{"compound": "Co₂Fe₅", "space_group": "#69", "method": "DFT (PBE)", "lattice constant a [Å]": 2.837, "lattice constant b [Å]": 4.030, "lattice constant c [Å]": 28.16}
{"compound": "WNbS2Se2", "space_group": "P-6m2", "system": "As substituting for Se, 12.5% As", "method": "PBE+D3(BJ)", "lattice constant a [Å]": 3.246, "lattice constant c [Å]": 12.50, "mean distance from the doped site to its 3 nearest neighbours [Å]": 2.651, "change in volume per atom [%]": -0.718}
{"compound": "AgNaSc₂Te₄", "space_group": "#123", "system": "bromine replacing tellurium (Br_Te) (next to 2 Ag and 4 Sc), substituted fraction x = 1/16", "method": "r2SCAN meta-GGA", "lattice constant a [Å]": 5.993, "lattice constant c [Å]": 5.925, "mean distance from the doped site to its 6 nearest neighbours [Å]": 3.091, "change in volume per atom [%]": -0.094}
{"compound": "CNTi₂", "space_group": "#123", "system": "tin replacing titanium (Sn_Ti) (next to 4 C and 2 N), substituted fraction x = 1/16", "method": "DFT (PBE)", "lattice constant a [Å]": 3.054, "lattice constant c [Å]": 4.322, "mean distance from the doped site to its 6 nearest neighbours [Å]": 2.214, "change in volume per atom [%]": 2.232}
{"compound": "sillimanite (Al₂O₅Si)", "system": "phosphorus replacing oxygen (P_O) (next to 1 Si), substituted fraction x = 1/20", "method": "r2SCAN meta-GGA", "lattice constant a [Å]": 7.779, "lattice constant b [Å]": 5.824, "lattice constant c [Å]": 7.697, "mean distance from the doped site to its nearest neighbour [Å]": 2.090, "change in volume per atom [%]": 5.073}
{"compound": "ordered MoSe₀.₂₅Te₁.₇₅", "space_group": "#156", "system": "tungsten replacing molybdenum (W_Mo) (site 4 of 4), substituted fraction x = 1/12", "method": "rev-vdW-DF2", "lattice constant a [Å]": 3.506, "lattice constant c [Å]": 27.86, "mean distance from the doped site to its 6 nearest neighbours [Å]": 2.731, "change in volume per atom [%]": 0.009}
{"compound": "rock-salt lutetium bismuthide", "method": "DFT (PBEsol)", "lattice constant a [Å]": 6.131, "density [g/cm³]": 11.07, "mean distance to the nearest neighbour [Å]": 3.065, "shortest distance between two atoms [Å]": 3.065, "experimental value": "a = 6.16 Å"}
{"compound": "Al₅As₇GaIn", "space_group": "#1", "method": "DFT (PBE)", "lattice constant a [Å]": 4.099, "lattice constant b [Å]": 9.160, "lattice constant c [Å]": 10.04}